| Crystal | Space group | Case | observed | Theory | Remark | Result |
|---|---|---|---|---|---|---|
| NaCl-type Al0.75Sc0.25N with Hf on 6.25% of cation sites, compensated by 2.08% cation-site vacancies | - | cell and ions relaxed to zero stress, single Al32Sc12Hf3N48 SQS cell | - | HSE06 on r2SCAN+rVV10 geometries | the same calculation in r2SCAN+rVV10 missed its lab check | energy relative to the wurtzite-type (B4) structure 118.7 meV per formula unit |
| AlCl3/α-cristobalite SiO2(101) with 4.9 F nm⁻² | - | molecularly adsorbed at 0.61 per nm² | - | RPBE-D3//r2SCAN+rVV10 | not checked against measurements | E_ads (vs. ½ Al2Cl6) 0.08 eV |
| sapphire (aluminum oxide) | - | H in an interstitial position, overall spin moment 0 μB when the defect charge is +1, 1 μB when it is 0 | - | HSE06 hybrid DFT | one charge is never the lowest (negative U); from an extrapolated curve; such values missed their lab check | ΔE_rel at q = 0, initial geometry q = +1 4.33 eV |
| the Σ35 (513)[11-2] symmetric tilt grain boundary in bcc W | - | - | - | LAK + Landauer transport | the same calculation in r2SCAN missed its lab check | RA 1.54 fΩ m²; average electron reflection coefficient 53.0 %; area-normalized Landauer conductance 0.3436 ×10¹⁵ S/m² |
| otherwise H-covered Si(001)-2×1 | - | reaction SiHCl3(g) → SiHCl2* + Cl* (dissociative adsorption; SiHCl2 goes to the Ge atom and Cl to the Si atom) at the two atoms of one dimer (bare Si and bare Ge), 2.36 nm² cell | - | transition-state theory on rev-vdW-DF2//r2SCAN+rVV10 | r2SCAN+rVV10 missed its lab check on barriers | log10 k_ads→TS (k in s⁻¹) at 800 °C 10.4; log10 k_ads→TS (k in s⁻¹) at 1000 °C 10.6 |
| cubic molybdenum (Mo) | Im-3m | (110) facet | Mo (Im-3m): mean surface energy = 3 J/m² | rev-vdW-DF2 | not checked against measurements | specific surface energy 3.1 J m⁻² |
| beta-silicon nitride | - | N interstitial, overall spin moment 0 μB when the defect charge is +1, 1 μB when it is 0 | - | HSE06 + one-dimensional multiphonon theory | other routes probably dominate; such values missed their lab check badly, and real capture can be far faster | hole trapping cross-section at room temperature, direct multiphonon mechanism, trap charge 0 before capture 2.7e-17 cm²; hole trapping cross-section at 150 K, direct multiphonon mechanism, trap charge 0 before capture 3.8e-17 cm²; hole trapping cross-section at 450 K, direct multiphonon mechanism, trap charge 0 before capture 2.1e-17 cm²; direct multiphonon rate coefficient for hole capture at room temperature into the defect with initial charge q = 0 3.1e-10 cm³/s; activation energy of the hole capture cross section near 300 K for charge state 0 -0.01 eV |
| Pca2_1 HfO2 (101) slab in vacuum (8 cation layers) | - | polar axis [001], (1×2) surface cell of 73 Å² with 1 × (OH⁻ adsorbed on the P+ surface, H⁺ on the P− surface) | - | r2SCAN+rVV10 | not checked against measurements; sensitive to the arrangement of H; the k-mesh can miss a band edge | IP of the P+ surface 5.30 eV; ionization energy of the negative polar surface 6.23 eV; E_vac − E_CBM at the positive polar face 2.19 eV; EA (negative polar face) 3.12 eV; calculated E_gap (counting any surface states) 3.1 eV |
| Lu-substituted wurtzite GaN (16.7% cation-site substitution) | - | film orientation (0001), +1% biaxial strain, Ga40Lu8N48 simulation cell, one quasi-random structure | - | HSE06 on r2SCAN+rVV10 geometries | this method missed its lab check | calculated E_gap (counting any defect levels) 3.1 eV |
| isolated system of one neutral lithium atom and one neutral iodine atom | - | lowest potential curve found, separated-atom asymptote set to zero | - | scalar-relativistic CCSD(T) | not checked against measurements | two-body interaction energy at 0.4 Å separation 672.1 eV; two-body interaction energy at 0.45 Å separation 503.1 eV; two-body interaction energy at 0.5 Å separation 384.6 eV; two-body interaction energy at 0.6 Å separation 230.4 eV; two-body interaction energy at 0.7 Å separation 140.7 eV; two-body interaction energy at 0.8 Å separation 88.28 eV |
| dimerized Si(100) (2×1) with a monolayer of Cl, one on each dimer atom | - | surface Si atom (bonded to Cl and 2 Si, and to O of the adsorbate; 1.9 Å below the adsorbate-free surface's top heavy atom) beside reacted CF3COOH (inserted into a surface Si-Si bond), surface concentration Γ = 0.85 nm⁻² | - | r2SCAN ΔSCF on r2SCAN+rVV10 geometries | other products may be lower | Si 2p3/2 XPS binding energy referred to the vacuum level of the surface before adsorption and calibrated to a single measured peak 106.57 eV; ΔBE(Si 2p3/2) vs. the substrate peak 1.65 eV; Si 2p3/2 CLS in the initial-state approximation, relative to the substrate peak 1.08 eV; ΔBE_final(Si 2p3/2) vs. substrate peak 0.57 eV |
| a-InGaZnO4 cooled at a rate of 270 × 10¹² K/s | - | Zn atom (bonded to 4 O; 3.50 Å from the defect) at interstitial H (charge +1; as a hydroxyl; nearest metals Zn at 2.4 Å, In at 2.6 Å, Ga at 2.6 Å, In at 2.8 Å and In at 2.9 Å) | - | r2SCAN meta-GGA | such values missed their lab check; a learned potential made the glass | C_Q(⁶⁷Zn) -21.4 MHz; EFG asymmetry parameter η 0.65 |
| rutile TiO2 with 2 Ti replaced by Sc and 1 oxygen vacancy in a supercell of 8 formula units | - | most stable structure found, monoclinic Cm, (110) film epitaxially constrained to MoO2, axes referred to ideal rutile with a ≤ b | - | r2SCAN+rVV10 | this method missed its lab check; for one orientation of the dopants; r2SCAN+rVV10 missed a lab check of how strain shifts anatase's soft mode; undoped rutile TiO2 comes out much too soft | soft TO mode frequency for E ∥ a 174 cm-1; soft phonon frequency for polarization along b 174 cm-1; frequency of the soft mode polarized along c 353 cm-1; fraction of the a-axis ionic permittivity due to the soft mode 0.40; proportion of the ionic dielectric response along b arising from the soft phonon 0.42; fraction of the c-axis ionic permittivity due to the soft mode 0.47 |
| cubic NiHg4 | Im-3m | r²SCAN geometry | - | LAK + Boltzmann transport with a constant relaxation time | the same calculation in r2SCAN missed its lab check on Hall coefficients for a constant mean free path | ordinary Hall coefficient for ωcτ ≪ 1 at 295 K (RH < 0 for electrons) 6.43 ×10⁻¹⁰ m³/C |
| wurtzite ZnO | P63mc | In on Zn's site next to a vacancy of O, charge +1, atom: Zn with 3 O at 1.94 to 1.96 Å, 2.0 Å from the defect | - | r2SCAN meta-GGA | the vacancy's electrons may be shared out unevenly | net Bader charge on Zn in the ground state 1.08 e; Δq_Bader(Zn) relative to the pristine bulk -0.19 e |
| tetragonal (P42/nmc) HfO2 with Mg on 3.12% of the cation sites and compensating vacancies on 1.56% of the O sites | - | clamped to the polar phase's (001) plane at -1% biaxial strain, in its own lowest orientation, one quasi-random Hf31MgO63 cell | - | r2SCAN+rVV10 | the tetragonal cell is distorted, and is tetragonal only on average | ECN(Mg) 4.9; d_mean(Mg), bond length 2.072 Å; ECN(Hf) 6.6; d_mean(Hf), bond length 2.125 Å; ECN(O) 3.4; d_mean(O), bond length 2.127 Å |
| Li2AgSn | F-43m | r2SCAN structure | - | LAK + Boltzmann transport with a constant mean free path | the same calculation in r2SCAN missed its lab check | ordinary Hall coefficient for ωcτ ≪ 1 at 295 K (RH < 0 for electrons) 2.44 ×10⁻¹⁰ m³/C |
| [VO(OH)2(H2O)2]⁰(aq) | - | trigonal bipyramidal, doublet | - | B3LYP-D4/C-PCM with no outer waters | - | V–oxo bond length 1.614 Å; d(V–OH) 1.878 Å; distance between vanadium and the coordinated water oxygen 2.105 Å |
| Ti3AlC(001)/m-HfO2(001)/Ti3AlC(001) stack | - | C atom (bonded to 6 Ti at 2.04 to 2.16 Å; 4.0 Å from the defect's centre; 2.0 Å into the electrode from the electrode's outer plane) at a C vacancy (2.0 Å into the electrode from the electrode's outer plane) in a stack | - | LAK ΔSCF on r2SCAN geometries | atoms' shifts narrowly missed their lab check; one small model of the interface; the stack's own moments are left out | C 1s chemical shift relative to the same atom in the absence of the defect 0.04 eV |
| hexagonal rhenium (Re) | P63/mmc | Pd solute atom at an Re lattice site near the I2 SF on (0001) | - | r2SCAN meta-GGA | - | palladium Bader net charge at the nearest site to the fault plane -0.49 e; distance between palladium and its closest atom, for Pd on the site nearest the fault plane 2.748 Å; net atomic charge of Pd from Bader analysis, far from the fault -0.52 e; shortest interatomic distance to Pd at a site far from the fault 2.733 Å; relaxation volume Ω_rel in the bulk-like region distant from the fault -0.6 Å3 |
| the second transition state in the aqueous cleavage of the Si-O bond of SiF2-O in the ring SiF2O(SiH2O)2 (a cluster model of strained SiO2) by water (helped by H3PO4) | - | 3 further explicit waters, etchant at 1 mol/L, associative path; at this point: H transfer | - | ωB97M-V/SMD//B3LYP-D4 | - | Si(central)–O(leaving) Wiberg index 0.52; IAO charge on the central Si atom 1.97 e; intrinsic atomic orbital (IAO) charge of the departing oxygen -1.01 e |
| CH3N(C)CHCN(C)CH3* fragmentation step giving CH3N(C)CHC* + CH3NC* on an Co(0001) slab | - | - | - | harmonic transition-state theory on r2SCAN+rVV10//rev-vdW-DF2 | the same calculation in rev-vdW-DF2 missed its lab check on barriers | lg(k_fwd/s⁻¹) at 200 °C 6.2; lg(k_fwd/s⁻¹) at 300 °C 7.4; lg(k_fwd/s⁻¹) at 400 °C 8.2; log10(k_rev/s⁻¹) at 300 °C, per site at unit coverages 3.3 |
| gas-phase dissociative electron attachment e⁻ + TiCpH → TiCp⁻ + H | - | - | - | PBE0-D3(BJ)//ωB97X-D3(BJ) | not checked against measurements; a ground state's spin is unsure | thermochemical threshold Eth(0 K) 2.70 eV |
| pseudomorphic Mg on Ti(0001) | - | 3 monolayers | - | r2SCAN+rVV10 | the slab's magnetism may be an artefact | work function (WF) 3.94 eV; minimum first-layer–substrate Ti distance 3.06 Å; top-layer spin magnetic moment per atom (Hirshfeld, absolute value) 0.00 μB |
| the reaction C2H2* + O* → CHC* + OH* on Ni(111) | - | - | - | harmonic transition-state theory on rev-vdW-DF2 | this method missed its lab check on barriers | log10 of the forward rate constant in site⁻¹ s⁻¹ at 200 °C and unit coverages -2.0; log10 of the forward rate constant in site⁻¹ s⁻¹ at 300 °C and unit coverages 0.7; log10 of the forward rate constant in site⁻¹ s⁻¹ at 400 °C and unit coverages 2.7; log10(k_rev/s⁻¹) at 300 °C, per site at unit coverages 4.9 |
| Pca2_1 ZrO2 (111) slab in vacuum (2 cation layers) | - | polar axis along c, 1×2 cell, 1 O²⁻ moved from the negative to the positive face per 92 Å² cell, face polarity as cut | - | one-shot HSE06 on r2SCAN+rVV10 orbitals and geometries | not checked against measurements | energy of the uncleaved crystal above the bulk monoclinic phase (space group P21/c) 62.4 meV per cation |
| reaction SiCl2CH3* → CH3* + SiCl2* on Si-terminated IrSi(011) (axes b < a < c) | - | - | - | optB88-vdW//rev-vdW-DF2 | not checked against measurements | surface reaction energy ΔE, each adsorbate in its own cell -0.40 eV |
| cleavage of the Si–N bond in the silicon nitride model cluster SiF3-NHSiH3 by aqueous HF2⁻ in the presence of NH4⁺ | - | 3 additional explicit water molecules, 1 M preassociated etchant, associative pathway | - | PBE0-D3(BJ)/SMD//B3LYP-D4 | this method missed its lab check; the vibrations don't confirm a saddle | Gibbs energy of activation Δ‡G for TS1 measured from the isolated reactants (formation of the Si-F bond, 25 °C) 27.6 kJ mol⁻¹ |
| interstitial H near the pseudomorphic Al0.25Ga0.75N/GaN(0001) interface | - | depth 2.7 Å in GaN from interface 1 between Ga-face (0001) GaN and Al0.25Ga0.75N, coordinated by 1 N at q = +1, by 3 Ga at q = -1 | - | HSE06 hybrid DFT | one site in one model; its depth differs with its charge; this method missed its lab check | effective electron correlation energy, U_eff, of the defect in charge state 0 -1.72 eV |
| insertion reaction SiH2Cl2 + SiH2 → SiH2ClSiH2Cl in the gas phase | - | - | - | r2SCAN-D4//ωB97X-D3(BJ) | the same calculation in ωB97M-V missed its lab check on activation energies | enthalpic barrier at 298 K from infinitely separated reactants along the singlet reaction path -57.9 kJ mol⁻¹ |
| hexagonal Os2B3 | P63/mmc | r²SCAN geometry | - | PBEsol + Boltzmann transport with a constant relaxation time | the same calculation in r2SCAN missed its lab check on Hall coefficients for a constant mean free path | low-field ordinary Hall constant at 295 K for a field applied along the a direction (positive if hole-like) 4.52 ×10⁻¹⁰ m³/C; normal Hall coefficient at 295 K in a weak magnetic field parallel to c (negative for n-type conduction) -0.886 ×10⁻¹⁰ m³/C; ordinary ⟨RH⟩ (295 K, B → 0, orientation average) 2.72 ×10⁻¹⁰ m³/C |
| gaseous InMe(OSiH3)⁺ | - | singlet, cation of: methyl(siloxo)indium | - | ωB97X-D3(BJ) | - | vibrational zero-point energy 1.799 eV |